DFT results

compound & symmetry & case & method & remark & result & measured \\
\hline
cinnabar-type mercury telluride & - & - & PBE & - & Voigt–Reuss–Hill shear modulus 7.59 GPa; VRH Young's modulus 18.37 GPa; elastic stiffness constant C$_{11}$ 19.01 GPa; elastic stiffness constant C$_{12}$ 1.48 GPa; elastic stiffness constant C$_{13}$ 7.22 GPa; elastic stiffness constant C$_{33}$ 31.04 GPa & HgTe (F-43m): shear modulus = 14.7 GPa, Young's modulus = 39.4 GPa (290 K, Hill average from single-crystal stiffnesses) \\
Zr$_{2}$TiGeO$_{8}$ & Cm & -3.6% biaxial strain in the (010) plane & r²SCAN & - & lattice parameter a 11.32 angstrom; b 3.994 angstrom; c lattice constant 7.129 angstrom; mass per unit volume 4.750 g/cm^3; mean nearest-neighbor separation 1.857 angstrom; shortest Zr–X distance (X in the first shell) 1.919 angstrom & - \\
rock-salt BaSe & Fm-3m & - & PBE & - & average volume per atom 37.1 Å³ per atom & volume = 35.94 Å³/atom (diffraction) \\
HfV & P-6m2 & at 10 GPa & AM05 & - & near-Fermi-level density of states (DOS, window half-width ≈ 0.2 eV) 1.437 states/eV per atom; average Fermi velocity 2.403 10⁵ m/s; spin polarization near the Fermi level 27.04 %; maximum spin magnetic moment on a single atom 0.776 μB & - \\
W-Mo compound WMo$_{2}$ & Fmmm & +0.75% biaxial strain in the (001) plane & PBE & - & near-Fermi-level density of states (DOS, window half-width ≈ 0.2 eV) 0.554 states/eV per atom; average Fermi velocity 7.424 10⁵ m/s; energy relative to the unstrained structure 2.343 meV per atom; mean in-plane normal stress in the tension-positive convention 3.326 GPa & - \\
Li$_{4}$ZrTiSi$_{2}$O$_{10}$ & P4mm & +2.4% biaxial strain in the (001) plane, other dimensions held & PW91+U & - & electron effective mass m* 2.18 mₑ & - \\
LiC & Immm & +3% biaxial strain in the (010) plane, other dimensions held & PBEsol & - & reciprocal of the direction-averaged inverse hole effective mass 1.774 mₑ; energy relative to the unstrained structure 5.303 meV per atom; mean in-plane normal stress in the tension-positive convention 2.599 GPa & - \\
indium gallium aluminum phosphide InGa$_{3}$Al$_{2}$P$_{6}$ & P-4m2 & - & PET-OMat-S (machine-learned potential) & - & Voigt–Reuss–Hill shear modulus 44.95 GPa; VRH Young's modulus 112.3 GPa; elastic stiffness constant C$_{11}$ 142.1 GPa; elastic stiffness constant C$_{12}$ 27.42 GPa; elastic stiffness constant C$_{13}$ 53.79 GPa; elastic stiffness constant C$_{33}$ 116.4 GPa & - \\
cobalt nickel silicide Co$_{3}$NiSi$_{8}$ & Cmmm & - & MACE-MPA-0 (machine-learned potential) & - & average volume per atom 13.0 Å³ per atom & - \\
hcp cadmium & - & +0.75% uniaxial strain along [11-20] & PBEsol & without LO-TO splitting & ω$_{max}$(Γ) 118 1/cm & - \\
In$_{2}$Al$_{2}$S$_{3}$Se & Pm & -0.75% biaxial strain in the (010) plane & PBEsol & - & lattice parameter a 4.504 angstrom; b 3.811 angstrom; c lattice constant 10.21 angstrom; mass per unit volume 4.346 g/cm^3; mean nearest-neighbor separation 2.431 angstrom; shortest Se–X distance (X in the first shell) 2.621 angstrom & - \\
Al2NP & P-6m2 & - & PET-MAD-S 1.6+D3(BJ) (machine-learned potential) & doubtful: it relaxed to a cell whose proportions differ from the given one's by over 8%; without LO-TO splitting & ω$_{max}$(Γ) 782 1/cm & - \\
In3GaBi4 & Pmm2 & +1.2% biaxial strain in the (100) plane & PBEsol & - & maximum distance from Bi to its first-shell neighbors 3.940 angstrom; out-of-plane strain ε$_{⊥}$ for the (100) orientation -1.613 % & - \\
indium gallium aluminum phosphide InGaAlP$_{3}$ & P3m1 & - & GW (G0W0 from PBE) & - & calculated VBM–CBM gap 1.83 eV & - \\
vanadium molybdenum nitride VMoN$_{2}$ & P-3m1 & +1% uniaxial strain along [0001] & r²SCAN & - & lattice parameter a 2.798 angstrom; c lattice constant 5.523 angstrom; mass per unit volume 7.755 g/cm^3; mean nearest-neighbor separation 2.096 angstrom; shortest V–X distance (X in the first shell) 2.066 angstrom; maximum distance from V to its first-shell neighbors 2.066 angstrom & - \\
HgPbSTe & R3m & on the lattice of CdPbSTe & PET-OMAD-S (machine-learned potential) & - & softest optical mode frequency at q = 0 (negative if unstable) 58.43 1/cm & - \\
CdZnTe2 & P3m1 & +1.5% biaxial strain in the (0001) plane & mBJ & - & reciprocal of the direction-averaged inverse hole effective mass 0.375 mₑ & - \\
Ag-Cu-Al compound AgCuAl$_{2}$ & Pmm2 & - & PBEsol & - & near-Fermi-level density of states (DOS, window half-width ≈ 0.2 eV) 0.243 states/eV per atom; average Fermi velocity 8.413 10⁵ m/s; mean ρ$_{0}$ × λ over crystal directions 13.43 10⁻¹⁶ Ω m² & - \\
H$_{2}$HfWO$_{6}$ & R-3 & - & HSE06@PBE & - & calculated VBM–CBM gap 3.76 eV & - \\
InAlN2 & R-3m & +0.5% biaxial strain in the (0001) plane & CHGNet 0.3.0+D3(BJ) (machine-learned potential) & - & energy relative to the unstrained structure 0.468 meV per atom; mean in-plane normal stress in the tension-positive convention 1.625 GPa & - \\
magnesium metastannate & R3c & at 5 GPa & LDA & doubtful: it includes the strain energy of another functional's geometry & enthalpy relative to the R32 phase -19.74 meV per atom & - \\
ordered K$_{0.5}$Rb$_{0.5}$Au & Fm-3m & -1.6% biaxial strain in the (001) plane & MACE-MPA-0 (machine-learned potential) & - & average volume per atom 33.8 Å³ per atom & - \\
Mn$_{3}$SSe$_{2}$ & C2/m & +3% biaxial strain in the (010) plane & PBEsol & - & maximum distance from S to its first-shell neighbors 2.683 angstrom; out-of-plane strain ε$_{⊥}$ for the (010) orientation -2.113 % & - \\
δ1-molybdenum mononitride & - & - & PET-OMAD-S (machine-learned potential) & - & average volume per atom 9.9 Å³ per atom & MoN (P63mc): volume = 10.01 Å³/atom (diffraction) \\